DFT results

When PdPTe in Cm, No. 8 is calculated with DFT (LDA), the unit-cell parameter a is 6.905 Å, the lattice parameter b is 3.630 Å, the c lattice constant is 4.605 Å, the D_calc is 7.640 g cm⁻³, the mean nearest-neighbour distance is 2.461 Å and the ∠(a, c) of the conventional cell is 93.65 deg.

We ran PBE+D3(BJ) on AlBNP in P-6m2, No. 187 (under +1.5% of biaxial strain in the (0001) plane (on the ordered crystal's own axes)) and found that its unit-cell parameter a is 3.208 Å and its c lattice constant is 6.458 Å.

When nitrogen at the oxygen position (site 1 of 2) in BaEuTi2O6 in P4/mmm, No. 123 (16.7% N) is calculated with DFT-PBEsol, the unit-cell parameter a is 5.640 Å, the c lattice constant is 3.873 Å, the average nearest-neighbor distance at the 2-coordinate dopant site is 1.933 Å and the volume change per atom is 1.391 %.

Experiment gives CoGe (P213) a = 4.637 Å (cubic B20 (FeSi type), powder, earlier published value). Experiment gives CoGe (Ni3Sn4 type, C2/m) a density of 8.24 g/cm³ (pycnometric). When cubic cobalt monogermanide is calculated with DFT-PBE, the unit-cell parameter a is 4.639 Å, the D_calc is 8.756 g cm⁻³, the mean nearest-neighbour distance is 2.382 Å and the min. internuclear distance is 2.382 Å.

When iron at the cobalt position in CaF2-type cobalt disilicide (1 in 8) is calculated with DFT-PBEsol, the unit-cell parameter a is 5.316 Å, the average nearest-neighbor distance at the 8-coordinate dopant site is 2.297 Å and the volume change per atom is 0.196 %.

In the lab, CuI (P63mc) shows a = 4.31 Å (β (wurtzite), high-temperature phase, stable 402-440 C, high-temperature X-ray diffraction). In the lab, CuI (marshite, F-43m) shows a density of 5.63 g/cm³. We ran DFT-PBE on wurtzite copper monoiodide and found that its unit-cell parameter a is 4.310 Å, its c lattice constant is 7.090 Å, its D_calc is 5.545 g cm⁻³, its mean nearest-neighbour distance is 2.644 Å and its min. internuclear distance is 2.644 Å.

We ran DFT-PBEsol on Ge4Si in C2/m, No. 12 and found that its unit-cell parameter a is 13.20 Å, its lattice parameter b is 3.991 Å and its c lattice constant is 9.752 Å.

In experiments on NiO (R-3m), a = 4.18 Å (NaCl type, rhombohedrally distorted). When NiO in R-3m is calculated with DFT-PBE, the unit-cell parameter a is 2.970 Å and the c lattice constant is 7.230 Å.

When Cd2SSe in R3m, No. 160 is calculated with DFT-PBEsol, the unit-cell parameter a is 4.212 Å, the c lattice constant is 20.68 Å, the D_calc is 5.266 g cm⁻³, the mean nearest-neighbour distance is 2.553 Å and the min. internuclear distance is 2.524 Å.

We ran DFT-r2SCAN on selenium at the nitrogen position in Ti2CN in R-3m, No. 166 (25% Se) and found that its unit-cell parameter a is 3.115 Å, its c lattice constant is 15.37 Å, its average nearest-neighbor distance at the 6-coordinate dopant site is 2.379 Å and its volume change per atom is 9.948 %.

We ran DFT-PBEsol on nitrogen at the oxygen position (site 1 of 4) in KLaFeTaO6 in P4mm, No. 99 (16.7% N) (remark: not the ground state) and found that its unit-cell parameter a is 3.928 Å, its c lattice constant is 7.758 Å, its average nearest-neighbor distance at the 2-coordinate dopant site is 2.000 Å and its volume change per atom is -1.679 %.

We ran DFT-PBEsol on Ga2InSb3 in P3m1, No. 156 and found that its unit-cell parameter a is 4.418 Å, its c lattice constant is 10.82 Å, its D_calc is 5.625 g cm⁻³, its mean nearest-neighbour distance is 2.671 Å and its min. internuclear distance is 2.643 Å.